As measured, Zr2Cu (I4/mmm) has a volume of 19.33 Å³/atom (diffraction).
Q: What does vdW-DF2 give for Zr2Cu (I4/mmm)?
A: The atomic volume is 20 Å^3/atom.

Task: estimate the PBEsol result for Mg<sub>2</sub>N<sub>4</sub>SiTi (Pmn2<sub>1</sub>).
Answer: ΔH<sub>f</sub> -1.3 eV atom⁻¹

Measurements on C2La (I4/mmm) find a formation enthalpy of -17 kcal/mol, or -0.246 eV/atom (298 K).
Task: estimate the rSCAN result for C<sub>2</sub>La (Fm-3m).
Answer: ΔH<sub>f</sub> 1.8 eV atom⁻¹

Task: estimate the N12 result for MnNbSb (P4/nmm).
Answer: atomic volume 17 Å^3/atom

Q: What does r2SCAN give for Ge<sub>2</sub>Li<sub>4</sub>OS<sub>5</sub> (Cm)?
A: The m<sub>h</sub>* (harmonic average over directions) is 0.907 m0.

Task: estimate the r2SCAN result for NbO<sub>10</sub>Ta<sub>3</sub> (Cm) (at p = 4 GPa).
Answer: atomic volume 14 Å^3/atom

Task: estimate the MACE-MPA-0 (machine-learned potential) result for Co<sub>4</sub>Cu<sub>4</sub>Pt (I4/mmm).
Answer: ΔH<sub>f</sub> 0.1 eV atom⁻¹

Task: estimate the LDA result for AgRu (R-3m) (remark: doubtful: it includes the strain energy of another functional's geometry).
Answer: relative total energy (P4/mmm phase taken as zero) -106.9 meV per atom